- trigonal PdNiIn2Bi (space group P3m1, #156), under biaxial strain of +2.25% in the (10-10) plane: r2SCAN meta-GGA (remark: doubtful) E(ε) − E(0) 4.619 meV atom⁻¹
- UNi2P2O10 (space group P-1): r2SCAN meta-GGA ΔH_f -2.37 eV per atom
- rhombohedral W2RuCo3 (space group R-3m, #166): WC DOS within ~0.2 eV of E_F 1.489 states/eV per atom, spin polarization around the Fermi energy -22.26 %, largest single-site spin moment (m_max) 0.737 μ_B
- C6H10Cl4N4Pt (space group P-1), at 1 GPa: r2SCAN+D3(BJ) effective mass of electrons 2.59 m_e
- rhombohedral Ca2ScBiO6 (space group R-3, #148): RPA@r2SCAN ΔH_f -2.66 eV per atom
- monoclinic NaIn2GaI4 (space group P2/m, #10): GAM (remark: doubtful) harmonic average of the effective mass of holes over crystal directions 0.389 m_e
- orthorhombic VW3Se8 (space group Pmm2, #25): rev-vdW-DF2 DOS within ~0.4 eV of E_F 0.345 states/eV per atom
- monoclinic Ni4Au3In3 (space group P2/m, #10): rVV10 (remark: doubtful: it includes the strain energy of another functional's geometry) ΔH_f -0.04 eV per atom
- RuNi2Cu5 (space group C2/m): AM05 calculated energy gap 0.00 eV
- NiAgPd2Al2 (space group P3m1): MACE-MPA-0 (machine-learned potential) (remark: without LO-TO splitting) ω_max(Γ) 280 cm-1
- hexagonal CoNiSi (space group P63/mmc, #194): r2SCAN meta-GGA DOS within ~0.2 eV of E_F 0.697 states/eV per atom
- tetragonal ordered Cd0.2Zn0.8O (space group I4/mmm, #139), +2% biaxial strain in (001), no Poisson relaxation: MACE-MPA-0 (machine-learned potential) E(ε) − E(0) 8.193 meV atom⁻¹, direction-averaged in-plane stress σ_ip (positive for tension) 5.634 GPa
- tetragonal Zr3VCN3 (space group P4/mmm, #123), with the lattice vectors of Zr3HfCN3: HSE06 hybrid DFT calculated energy gap 0.00 eV
- wolframite indium tantalate: PET-OMat-S (machine-learned potential) volume per atom 12.5 Å³/atom [lab value: volume 11.98 Å³/atom (diffraction)]
- A-lanthanum oxide, shear strain of +1.2% between the [0001] and [1-100] directions: PET-OMAD-S (machine-learned potential) (remark: doubtful: it relaxed to a cell whose proportions differ from the given one's by over 8%) E(ε) − E(0) 0.595 meV atom⁻¹, σ_shear 0.923 GPa
- monoclinic Fe2Co2Pt4Ni5 (space group Cm, #8): r2SCAN meta-GGA calculated energy gap 0.00 eV
- SrCu2PbSb2 (space group P-3m1): r2SCAN+SOC volume per atom 25.5 Å³/atom
- orthorhombic Na2CuSbS4 (space group Amm2, #38), under biaxial strain of -1.5% in the (001) plane: vdW-DF2 calculated energy gap 0.00 eV
- cubic TlYbBr3 (space group Pm-3m, #221): DFT (PBEsol) compression modulus 27 GPa
- rhombohedral InAl3N2As2 (space group R3m, #160): vdW-DF2 calculated energy gap 0.00 eV
- Ga4Al3P4As3 (space group R3m): DFT (PBEsol) ΔH_f -0.41 eV per atom
- C12H28NiP2Se4 (space group P21/c), at 1.5 GPa: r2SCAN meta-GGA (remark: doubtful) harmonic average of the effective mass of holes over crystal directions 7.526 m_e
- orthorhombic TlTaF8 (space group Amm2, #38): DSH calculated energy gap 5.76 eV
- titanium dioxide(B): vdW-DF-cx calculated energy gap 2.83 eV [lab value: band gap 3.0 eV (TiO2 (B), n-type)]
- BaCr2O5 (space group Pmmn), +4.5% uniaxial strain along [001], other dimensions held: r2SCAN+rVV10 calculated energy gap 0.97 eV
- rhombohedral Ca2Co3Au (space group R-3m, #166): DFT (PBEsol) compression modulus 104 GPa
- Ba2FeCu3Ga10 (space group Cm), at 10 GPa: HSE06 hybrid DFT calculated energy gap 0.00 eV
- orthorhombic VPSe (space group Immm, #71), under biaxial strain of +2.25% in the (001) plane: HSE06 hybrid DFT calculated energy gap 0.00 eV
- orthorhombic Ga5P3Se3 (space group Pmm2, #25): PET-MAD-S 1.6 (machine-learned potential) compression modulus 55 GPa
- cubic Ba2PbTiO6 (space group Fm-3m, #225), under biaxial strain of +3% in the (001) plane: PET-OMAD-S (machine-learned potential) E(ε) − E(0) 19.74 meV atom⁻¹, direction-averaged in-plane stress σ_ip (positive for tension) 7.107 GPa
- monoclinic Hf3PtS6Se2 (space group C2/m, #12): HSE06 hybrid DFT calculated E_g^dir 1.435 eV
- trigonal CsZnCoH6 (space group P312, #149): SevenNet-0+D3(BJ) (machine-learned potential) compression modulus 25 GPa